compound & symmetry & case & experiment & theory & remark & result \\
\hline
C3Ti4 & R-3m, No. 166 & biaxial ε_∥ = -3%, (10-10) plane & - & LDA & - & N(E) within ~0.2 eV of E_F 0.668 states/eV per atom \\
ordered Zn0.25Cd0.75Te & P-43m, No. 215 & uniaxially strained by -1.2% along [110] & - & MACE-MPA-0 (machine-learned potential) & - & lowest Γ-point phonon frequency excluding acoustic modes (imaginary reported as negative) 31.92 1/cm \\
HfTe2 & - & free-standing 2D crystal, isotropic in-plane strain of +2% & - & PBE & without LO-TO splitting & highest-frequency Γ mode without LO–TO splitting 170 1/cm \\
Ge6Ta2W & C222, No. 21 & uniaxially strained by -4.5% along [100] & - & LDA & - & N(E) within ~0.2 eV of E_F 0.332 states/eV per atom \\
MoSTe & R3m, No. 160 & - & - & PBE & - & theoretical band gap E_g 0.35 eV \\
GeO7SnY2 & Cm, No. 8 & biaxial ε_∥ = -2.25%, (010) plane & - & HSE06@PBE & - & theoretical lowest direct band-gap energy E_dir 5.158 eV \\
Al4Ga2NP5 & P3m1, No. 156 & - & - & LAK & - & effective mass of electrons 0.21 m_e \\
GeSi2 & C2/c & -2.4% biaxial strain in the (001) plane & - & PBE & - & unit-cell parameter a 11.47 Å; unit cell dimension b 6.625 Å; cell length c 7.565 Å; density ρ 3.451 g/cc; mean NN distance 2.343 Å; smallest first-neighbour distance of silicon 2.320 Å \\
Cl8ScTa & P2, No. 3 & - & - & PET-OMat-S+D3(BJ) (machine-learned potential) & - & lowest Γ-point phonon frequency excluding acoustic modes (imaginary reported as negative) 44.30 1/cm \\
ordered LiCl0.75Br0.25 & C2/m, No. 12 & biaxial ε_∥ = -1.5%, (001) plane & - & PBEsol & - & cell volume per atom 16.8 Å³/atom \\
TiSn2S5Se & P3m1 & - & - & PBE+D3(BJ) & - & cell volume per atom 21.7 Å³/atom \\
K2Pd3Se4 & Fddd, No. 70 & - & a = 10.954 Å (Guinier X-ray powder diffraction, on the paper's own axes) & PBEsol & - & density ρ 5.329 g/cc; mean NN distance 2.668 Å; unit-cell parameter a 6.301 Å; unit cell dimension b 10.93 Å; cell length c 25.83 Å; mean bond length between the K site and its 17 nearest neighbours 3.696 Å \\
ordered MoS1.5Se0.5 & P3m1, No. 156 & - & - & PBE+D3(BJ) & - & harmonic average of the effective mass of holes over crystal directions 0.783 m_e \\
2H-GaSb & - & - & - & MACE-MPA-0 (machine-learned potential) & - & cell volume per atom 29.7 Å³/atom \\
Br3Cl3Cs2Sn2 & P4mm, No. 99 & biaxial ε_∥ = +1.6%, (110) plane & - & PBEsol & - & strain component in the direction normal to (110) -1.297 % \\
BiMnO6Sr2 & Fm-3m, No. 225 & - & - & r²SCAN & - & total magnetic moment per atom 0.34 μB/atom \\
CoPdGeSi & Pm & - & - & r²SCAN & - & N(E) within ~0.2 eV of E_F 0.282 states/eV per atom \\
AlCdInO4 & R3m, No. 160 & - & - & PBEsol & doubtful & static ε_r 10.5 \\
C2NbTi & P4/mmm, No. 123 & - & - & PBEsol & - & density ρ 6.518 g/cc; mean NN distance 2.182 Å; unit-cell parameter a 3.102 Å; cell length c 4.364 Å; mean bond length between the Nb site and its 6 nearest neighbours 2.189 Å \\
Ge3HfO8 & Cmmm, No. 65 & - & - & PET-OMAD-S+D3(BJ) (machine-learned potential) & - & cell volume per atom 10.0 Å³/atom \\
MnS2 & Pnnm, No. 58 & uniaxially strained by -1.5% along [100] & - & r²SCAN & - & total magnetic moment per atom 0.00 μB/atom \\
ordered In0.5Ga0.5N & P3m1, No. 156 & - & - & MACE-MPA-0 (machine-learned potential) & - & cell volume per atom 13.9 Å³/atom \\
NbVC & P3m1 & +4.5% biaxial strain in the (11-20) plane & - & PBEsol & - & N(E) within ~0.2 eV of E_F 0.547 states/eV per atom; strain-induced change in total energy 64.80 meV atom⁻¹; mean in-plane stress σ_∥ (positive = tensile) 17.78 GPa \\
CdP2Ti2 & P4mm, No. 99 & at 10 GPa & - & PBEsol & - & N(E) within ~0.2 eV of E_F 0.875 states/eV per atom \\